Computed values

When In4GaP2As3 (Imm2) is calculated with PET-MAD-S 1.6 (machine-learned potential), the wavenumber of the lowest-lying optical phonon at the Brillouin zone centre (negative if imaginary) is 46.21 cm^-1.

When Al3Ga2P2Sb3 (R3m) (under 1.5 GPa) is calculated with DFT (r2SCAN), the wavenumber of the lowest-lying optical phonon at the Brillouin zone centre (negative if imaginary) is 38.11 cm^-1.

We ran PBE0 on MoCl3 (R-3c) (remark: not the ground state) and found that its wavenumber of the lowest-lying optical phonon at the Brillouin zone centre (negative if imaginary) is 107.3 cm^-1.

We ran DFT-PBEsol on chalcostibite CuSbS2 (Pnma) and found that its wavenumber of the lowest-lying optical phonon at the Brillouin zone centre (negative if imaginary) is 30.76 cm^-1, its direction-averaged lattice contribution to the thermal conductivity at 300 K is 3.193 W/(m·K) and its direction-averaged lattice contribution to the thermal conductivity at 300 K with every element isotopically pure is 3.204 W/(m·K). In the lab, CuSbS2 (Pnma) shows a thermal conductivity of 1.5 W/(m K) (300 K).

We ran DFT-PBEsol on GaZnPS (R3m) and found that its wavenumber of the lowest-lying optical phonon at the Brillouin zone centre (negative if imaginary) is 73.45 cm^-1, its mean electronic dielectric constant ε_∞ is 8.192, its direction-averaged lattice contribution to the thermal conductivity at 300 K is 34.07 W/(m·K), its lattice contribution to the thermal conductivity normal to the c axis at 300 K is 32.88 W/(m·K), its direction-averaged lattice contribution to the thermal conductivity at 300 K with every element isotopically pure is 35.82 W/(m·K) and its directionally averaged long-wavelength refractive index is 2.862.

When As2OSeS (P1) ((010) plane strained biaxially by -2.4%, remaining dimensions unchanged) is calculated with rVV10, the wavenumber of the lowest-lying optical phonon at the Brillouin zone centre (negative if imaginary) is 46.96 cm^-1.

When WSrBa2O6 (C2/m) is calculated with DFT-PBEsol, the wavenumber of the lowest-lying optical phonon at the Brillouin zone centre (negative if imaginary) is 60.75 cm^-1, the mean electronic dielectric constant ε_∞ is 4.503 and the directionally averaged long-wavelength refractive index is 2.122.

When Sc3AsS2Se4 (Cm) is calculated with r2SCAN+D3(BJ), the wavenumber of the lowest-lying optical phonon at the Brillouin zone centre (negative if imaginary) is 64.29 cm^-1.

When ScSb2Se2S2Br (C2/m) is calculated with HSE06+D3(BJ), the wavenumber of the lowest-lying optical phonon at the Brillouin zone centre (negative if imaginary) is 52.83 cm^-1.

We ran hybrid DFT (HSE06) on Pb2Au2LiNaTe4 (P2) (uniaxially strained by -3% along [100], zero transverse strain) and found that its wavenumber of the lowest-lying optical phonon at the Brillouin zone centre (negative if imaginary) is 23.03 cm^-1.

When Tl2CuAgS4 (I-42m) ((001) biaxial strain, ε = +2.4%) is calculated with DFT-PBEsol, the wavenumber of the lowest-lying optical phonon at the Brillouin zone centre (negative if imaginary) is 44.21 cm^-1.

When ZrTeHBr (R3m) is calculated with rev-vdW-DF2, the wavenumber of the lowest-lying optical phonon at the Brillouin zone centre (negative if imaginary) is 106.2 cm^-1.

We ran DFT-PBEsol on ordered Sn0.1Si0.3Ge0.6 (Cm) (under 4 GPa) and found that its wavenumber of the lowest-lying optical phonon at the Brillouin zone centre (negative if imaginary) is 55.27 cm^-1.

We ran Hartree-Fock on NaSbSe2 (R-3m) ((11-20) plane strained biaxially by +1.5%, remaining dimensions unchanged) and found that its wavenumber of the lowest-lying optical phonon at the Brillouin zone centre (negative if imaginary) is -155.9 cm^-1.

When CuRuTi4 (P4/mmm) is calculated with DFT-PBEsol, the wavenumber of the lowest-lying optical phonon at the Brillouin zone centre (negative if imaginary) is 103.9 cm^-1, the ρ_ab (phonon-limited, 300 K) is 17.02 micro-ohm cm, the c-axis electron-phonon resistivity at 300 K is 45.42 micro-ohm cm, the total EPC strength λ is 0.280 and the conduction-electron mean free path at 300 K is 6.856 nm.

When MnGa2S4 (I-4) is calculated with DFT (r2SCAN), the wavenumber of the lowest-lying optical phonon at the Brillouin zone centre (negative if imaginary) is 105.8 cm^-1.